When Hf2GeO2 [P-1] is calculated with DFT (r2SCAN), the cell volume per atom is 14.5 Å³ per atom. We ran DFT (r2SCAN) on PdCoSr [P2_1/m] and found that its cell volume per atom is 21.6 Å³ per atom. We ran DFT (r2SCAN) on SnYSr2N3 [P4_2/mcm] and found that its cell volume per atom is 19.6 Å³ per atom. When CrVTiZrGe2 [P2_1/m] is calculated with DFT (r2SCAN), the cell volume per atom is 16.1 Å³ per atom. We ran r2SCAN+rVV10 on Au3Sc2P4 [P-1] and found that its cell volume per atom is 20.9 Å³ per atom. We ran DFT-PBEsol on PrH3 [C2/m] and found that its cell volume per atom is 10.1 Å³ per atom. We ran r2SCAN+rVV10 on TaCuF8 [P-1] and found that its cell volume per atom is 13.1 Å³ per atom. We ran DFT (r2SCAN) on RbCuC2 [P4/mmm] and found that its cell volume per atom is 24.9 Å³ per atom. Experiment gives it a volume of 24.47 Å³/atom (diffraction). When Sn4Sc3B [P-1] is calculated with DFT (r2SCAN), the cell volume per atom is 21.3 Å³ per atom. When Nb2Cr3C4 [R-3m] is calculated with DFT (r2SCAN), the cell volume per atom is 10.7 Å³ per atom. We ran DFT (r2SCAN) on Ag2GaBO4 [Pmn21] and found that its cell volume per atom is 11.2 Å³ per atom. We ran r2SCAN+rVV10 on In2PtPdRh2Sb2 [Pm] and found that its cell volume per atom is 18.7 Å³ per atom. When TiBaO [P4/nmm] is calculated with DFT (r2SCAN), the cell volume per atom is 25.1 Å³ per atom. We ran r2SCAN+rVV10 on NiC [Cmcm] and found that its cell volume per atom is 8.2 Å³ per atom. When TiHfSe3 [P2_1/m] is calculated with r2SCAN+rVV10, the cell volume per atom is 22.3 Å³ per atom. We ran DFT (r2SCAN) on L12 AlFe3 [Pm-3m] and found that its cell volume per atom is 12.1 Å³ per atom.